monoclinic WVSe₄ in P2₁/c, ↑↓↑↓ spin stacking of (001) planes | RPBE (remark: doubtful: it includes the strain energy of another functional's geometry) | energy difference E − EFM (reference initialized as FM) 72.27 meV per V atom
fluorite-type cobalt disilicide in Fm3̄m, (111) in-plane biaxial strain of -1.5% | DFT-PBE | density of electronic states g(E) within roughly 0.2 eV on either side of the Fermi level 0.345 states/eV per atom | mean carrier speed at the Fermi energy 7.382 10⁵ m/s | E(ε) − E(0) 6.060 meV per atom | ⟨σ∥⟩ (tension positive) -4.924 GPa
hexagonal Ti₃ReS₄Se₄ in P6̄m2, cell parameters taken from Mo₃ReS₄Se₄ | DFT (LDA) | calculated bandgap energy 0.00 eV
zinc-blende CdSe in F-43m | DFT-r2SCAN | D_calc 5.496 g/cm^3 | avg. NN distance rNN 2.658 Å | a 6.139 Å | shortest Cd nearest-neighbor distance 2.658 Å; vs expt.: density 5.66 g/cm³ (zinc blende), a = 6.05 Å (β (cubic))
orthorhombic ordered W₀.₅Mo₀.₅S₂ in Pmma | GFN1-xTB (tight binding) (remark: doubtful: it relaxed to a cell whose proportions differ from the given one's by over 8%) | hole conductivity effective mass (directional harmonic mean) 0.811 m0
trigonal ordered In₀.₅Ga₀.₅S₀.₂₅Se₀.₇₅ in P3m1 | PBE+D3(BJ) | ΔEf -0.52 eV/atom
rhombohedral InBNAs in R3m | DFT-r2SCAN | density of electronic states g(E) within roughly 0.2 eV on either side of the Fermi level 0.022 states/eV per atom
cubic V₆AlSb in Pm3̄, (111) in-plane biaxial strain of +1.5% | PET-OMat-S (machine-learned potential) | V/N 14.7 Å³/atom
orthorhombic ZrAlB₄ in Pmmm, (001) in-plane biaxial strain of +2% | DFT-PBE (remark: without LO-TO splitting) | maximum zone-center phonon frequency (no LO-TO splitting) 932 1/cm
Al2PAs in P3m1, +1.5% biaxial strain in the (0001) plane | DFT-PBEsol | V/N 22.1 Å³/atom
TaMo5N6 in C2/m, +3% biaxial strain in the (001) plane | MACE-MPA-0 (machine-learned potential) | V/N 10.6 Å³/atom
rhombohedral InScAsCl in R3m | rev-vdW-DF2 | hole conductivity effective mass (directional harmonic mean) 1.201 m0
trigonal lanthanum silver oxysulfide in P3m1 | DFT-r2SCAN | V/N 22.1 Å³/atom; vs expt.: LaAgOS (P4/nmm): volume 18.74 Å³/atom (diffraction)
zinc-blende MnSe in F-43m | MACE-MPA-0 (machine-learned potential) (remark: not the ground state) | V/N 26.8 Å³/atom; vs expt.: volume 24.64 Å³/atom (diffraction)
In2TeSe in R3m | DFT-r2SCAN | hole conductivity effective mass (directional harmonic mean) 0.133 m0
trigonal InGa₂As₃ in P3m1 | SevenNet-0 (machine-learned potential) | V/N 25.7 Å³/atom
monoclinic CrVS₄ in P2/m, (001) in-plane biaxial strain of -4.5% | PBE+D3(BJ) | maximum spin magnetic moment on a single atom 1.292 μB | ⟨σ∥⟩ (tension positive) -7.771 GPa
orthorhombic ordered NaCl₀.₅I₀.₅ in Amm2 | DFT-PBE (remark: doubtful) | hole conductivity effective mass (directional harmonic mean) 0.843 m0
orthorhombic La₄TlNiO₈ in Cmmm | PBE+U | ΔEf -2.74 eV/atom
PbSnO2, sheet, +1.6% biaxial strain in its plane | DFT-PBE | me* 0.53 m0
NaLiTaNbO6 in R3 | DFT-PBEsol | hole conductivity effective mass (directional harmonic mean) 2.250 m0
rock-salt germanium carbide, +3% equibiaxial strain in (001), other strain components zero | LAK | density of electronic states g(E) within roughly 0.2 eV on either side of the Fermi level 0.419 states/eV per atom | mean carrier speed at the Fermi energy 6.934 10⁵ m/s | E(ε) − E(0) 20.37 meV per atom | ⟨σ∥⟩ (tension positive) 9.919 GPa
InTeI, 2D sheet, uniaxial ε = +3% along the shortest lattice translation | HSE06@PBE | calculated bandgap energy 2.59 eV
monoclinic RuTaO₄ in P2₁/c | DFT-PBEsol (remark: doubtful) | density of electronic states g(E) within roughly 0.4 eV on either side of the Fermi level 0.535 states/eV per atom | spin polarisation near the Fermi level -30.94 %